- cubic BaSnO3 (Pm-3m): HSE06 hybrid DFT calculated direct band gap 3.08 eV; vs expt.: smallest direct gap 3.5 eV (cubic perovskite, approximate)
- ZrZn2Al (P4/mmm), (100) surface: r2SCAN meta-GGA specific surface energy 1.9 J/m2
- rock-salt CsH (Fm-3m): r2SCAN meta-GGA formation enthalpy -0.3 eV atom⁻¹; vs expt.: formation enthalpy -50 kJ/mol (cubic)
- Pa2N2Te (P-3m1), (01-11) face: r²SCAN+rVV10 specific surface energy 1.0 J/m2
- Pd2Cu5 (P6/mmm), (0001) surface: DFT (PBE) specific surface energy 1.3 J/m2
- LaDySi (Pnma), (101) surface: r2SCAN meta-GGA E_vac − EF 2.8 eV
- CuI with 40% CuBr, doped with 10^18 cm⁻³ Li, grown at 350 °C with anion share 1: VASP (PBEsol with hybrid band edges) log10 of the p-type carrier density in 1/cm³ 18.81, acceptor ionisation energy 0.185 eV
- ZnSe, doped with 10^19 cm⁻³ Li, grown at 1000 °C with anion share 1: HSE (33% exact exchange) defect energies in mass action log10 of the p-type carrier density in 1/cm³ 18.05
- 34 nm Si layer doped with 1×10²¹ cm⁻³ P on a substrate doped with 1×10¹⁷ cm⁻³ B after annealing at 1250 °C for 0.001 s with 3 times the interstitial concentration: VASP (LDA) anneal-induced dopant drive-in 11.9 nm, Rs 125 Ω/sq, junction abruptness 1.03 nm/decade, active dopant concentration at the surface 44.4 10¹⁹ cm⁻³
- AlGa2InAs4 (Pmn2_1): r²SCAN+rVV10 atomic volume 24 Å3/atom
- B2 KCl (Pm-3m): DD-r²SCANH excess of the smallest direct bandgap over the fundamental bandgap at the DD-r2SCANH level 0.25 eV
- Mg2Pr (Fd-3m): r2SCAN meta-GGA D_calc 3.82 g/cm³, E_hull (compound itself excluded from the hull) 6 meV per atom, D(EF) 0.89 per eV per atom
- Sn2SF2 (P-3m1): r2SCAN meta-GGA magnetic moment per atom 0.0 μ_B/atom
- GaIn3P4 on −0.9%-strained GaAs (cation first): DFT (PBEsol) absolute barrier strain 2.76 %
- La3Cu4Pb4 (Immm): r2SCAN meta-GGA formation enthalpy -0.4 eV atom⁻¹
- OsCe2 (I4/mmm), (103) face: DFT (PBE) E_vac − EF 2.6 eV
- Pt3Ca5 (I4/mcm): r2SCAN meta-GGA D_calc 6.46 g/cm³, E_hull (compound itself excluded from the hull) 7 meV per atom, E_coh 4.30 eV atom⁻¹, D(EF) 0.40 per eV per atom
- Mg2CaF6 (P-31m): r2SCAN meta-GGA magnetic moment per atom 0.0 μ_B/atom
- RbCu4S3 (P4/mmm): r2SCAN meta-GGA atomic volume 18 Å3/atom
- Yb3S2F4 (I4/mmm): r2SCAN meta-GGA D_calc 7.92 g/cm³, E_hull (compound itself excluded from the hull) -76 meV per atom, E_coh 5.18 eV atom⁻¹, D(EF) 1.46 per eV per atom
- SrPbB2O6 (R-3), (10-14) face: r²SCAN+rVV10 depth of the valence band maximum below the vacuum level in semilocal DFT 6.73 eV, electron affinity at the semilocal level 4.14 eV
- HfO2: polar orthorhombic HfO2 with 1 C and 1 Zr added, and 1 Hf and 2 O removed, in charge state +2, structure b5d69c: our DFT code (PBEsol) E − E_start 0.44 eV
- Ruddlesden-Popper MnSr2O4: r²SCAN+U atomic volume 13 Å3/atom; vs expt.: volume 12.80 Å³/atom (diffraction)
- Au8Mg (P-31m), (2-1-12) face: r2SCAN meta-GGA specific surface energy 0.9 J/m2